Compound  Symmetry  Case  Theory  Shear modulus [GPa]  Young's modulus of elasticity [GPa]  experimental value
cubic NbRhSb  F-43m, no. 216  -  r2SCAN  46  127  -
VFe  Pm-3m  -  r2SCAN  94  221  shear modulus 65.6 GPa (ultrasonic pulse-echo)
ScTi2N3  Immm  -  r2SCAN  191  463  -
monoclinic Ca7CuPt2O12  C2, no. 5  -  r2SCAN+rVV10  58  151  -
triclinic Er2Cu(SeO4)2(TeO3)2  P-1, no. 2  -  r2SCAN+U  23  59  -
fresnoite-type Rb2V3O8  -  -  r2SCAN+U  21  55  -
trigonal calcium magnesium nitride  P-3m1, no. 164  -  r2SCAN  82  198  -
orthorhombic tantalum oxide phosphate  P212121, no. 19  without spin polarization  r2SCAN+U+rVV10  60  137  -
YCo4B4  P42/nmc  -  r2SCAN  117  302  -
rhombohedral SrPaCl6  R-3, no. 148  -  r2SCAN+rVV10  8  22  -
La2SiO2  I4/mmm  -  r2SCAN  30.1  77  -
triclinic BaSrCeHfO6  P-1, no. 2  -  r2SCAN  64  166  -